Simulation summary

hexagonal TaMoS2Se2 in P-6m2 (biaxially strained by -3% in the (0001) plane, cell otherwise fixed) was studied in PBE+D3(BJ), where its mean NN distance equals 2.481 angstrom, its shortest Se nearest-neighbour distance equals 2.556 angstrom and its maximum distance from Se to its first-shell neighbors equals 2.556 angstrom.

Within DFT-PBE, rhombohedral NiWF6 in R-3 (remark: doubtful) is found to have a stiffness matrix element C44 of 28.08 GPa, a Poisson's ratio from the Hill-averaged bulk and shear moduli of 0.325, a longitudinal wave speed c_L in a polycrystal of 3.747 km s⁻¹, a transverse sound velocity v_t of the polycrystalline aggregate of 1.908 km s⁻¹ and a θ_D from the mean sound velocity of 273.7 K.

η2-AlCu (-2.4% isotropic strain within the (001) plane) was studied in rev-vdW-DF2, where its electronic DOS in a window of about ±0.2 eV centered on the Fermi energy equals 0.196 states/eV per atom.

cubic Mo6Co8Ni8Ge7 in Fm-3m was studied in DFT-PBE, where its maximum spin magnetic moment on a single atom equals 0.510 Bohr magnetons.

Within PBE0@PBE, tetragonal KMgSb in P4/nmm is found to have a theoretical smallest direct gap of 2.580 eV.

Within PBE+D3(BJ), tetragonal SnOS in P4/nmm is found to have an enthalpy of formation of -0.76 eV per atom.

trigonal ordered Mg0.5Cd0.5Se in P3m1 (P3m1 atomic arrangement with 25% mixed pairs) was studied in DFT-PBEsol (remark: doubtful: it includes the strain energy of another functional's geometry), where its total energy with respect to the P63mc-ordered phase equals 2.425 meV per atom.

Within PBE0@PBE, a two-dimensional (2D) nanosheet of ordered In0.5Ga0.5Se is found to have a theoretical smallest direct gap of 3.050 eV.

orthorhombic Pb2GeSSe2 in Immm was studied in MACE-MPA-0 (machine-learned potential), where its enthalpy of formation equals -0.42 eV per atom.

La2NiO4 in Fmmm (-2.4% biaxial strain in the (110) plane) was studied in DFT-PBEsol, where its maximum distance from Ni to its first-shell neighbors equals 1.918 angstrom and its lattice strain perpendicular to the (110) planes equals 2.897 %.

Within DFT-PBE, monoclinic HfWMo2N4 in P2/m (biaxially strained by +1.5% in the (100) plane, cell otherwise fixed) is found to have a mean NN distance of 2.215 angstrom, a shortest N nearest-neighbour distance of 2.190 angstrom and a maximum distance from N to its first-shell neighbors of 2.279 angstrom.

rhombohedral Cs2CdSe2O6 in R-3m (+1.5% isotropic strain within the (10-10) plane) was studied in DFT (LDA), where its lattice strain perpendicular to the (10-10) planes equals -1.144 %.

Within DFT-PBEsol, trigonal Co2PtSi6 in P-3m1 (lattice fixed to that of Co2NiSi6) is found to have an electronic DOS in a window of about ±0.2 eV centered on the Fermi energy of 0.226 states/eV per atom.

Within HSE06@PBE, monoclinic YGaO3 in C2/m is found to have a theoretical smallest direct gap of 5.094 eV.

In experiments on MgSnN2 (alloy, Fm-3m), the band gap is 2.3 eV. Within DFT-HSE06, trigonal MgSnN2 in P3m1 is found to have a theoretical smallest direct gap of 0.632 eV.

Within DFT (LDA), orthorhombic Zr2VW3 in Cmmm (lattice fixed to that of Ta2VW3) is found to have an electronic DOS in a window of about ±0.2 eV centered on the Fermi energy of 0.964 states/eV per atom.

orthorhombic CsAlBrF2 in Imm2 was studied in DFT-PBE, where its m_e* equals 1.52 m₀.

trigonal ordered In0.5Ga0.5P0.5As0.5 in P3m1 (-1.2% isotropic strain within the (0001) plane) was studied in PET-OMAD-S (machine-learned potential), where its frequency of the lowest Γ-point optical mode (negative values denote imaginary frequencies) equals 48.00 cm^-1.

As measured, unstrained TiCo2 (Fd-3m) has a volume of 12.55 Å³/atom (diffraction). Within DFT-PBEsol, C15 TiCo2 in Fd-3m (-3% strain applied along the [001] axis) is found to have an average volume per atom of 11.7 Å^3/atom.

rhombohedral HgGaTe2 in R-3m was studied in DFT-PBEsol, where its average Fermi velocity equals 10.37 10⁵ m/s, its free-carrier plasma energy averaged over all directions equals 5.484 eV, its unscreened plasma energy in the basal plane equals 5.478 eV, its bare c-axis plasma frequency ω_p,c equals 5.497 eV, its orientation-averaged ρλ product equals 19.87 10⁻¹⁶ Ω m² and its ρ_0λ within the basal plane equals 19.79 10⁻¹⁶ Ω m².

trigonal ordered Ta0.5Nb0.5N in P3m1 was studied in DFT-PBE, where its enthalpy of formation equals -0.75 eV per atom.

rhombohedral RbGeI3 (+3% isotropic strain within the (10-10) plane) was studied in DFT-PBEsol (remark: doubtful: the k-mesh, or the interpolation on it, may be too coarse), where its mean NN distance equals 3.026 angstrom, its shortest I nearest-neighbour distance equals 2.794 angstrom and its maximum distance from I to its first-shell neighbors equals 3.126 angstrom.

tetragonal PbCaHf2O6 in I-42m was studied in MACE-MPA-0 (machine-learned potential), where its frequency of the lowest Γ-point optical mode (negative values denote imaginary frequencies) equals -121.3 cm^-1.

rhombohedral Ag3Cu3Al2 in R-3m was studied in DFT-PBEsol, where its enthalpy of formation equals -0.08 eV per atom.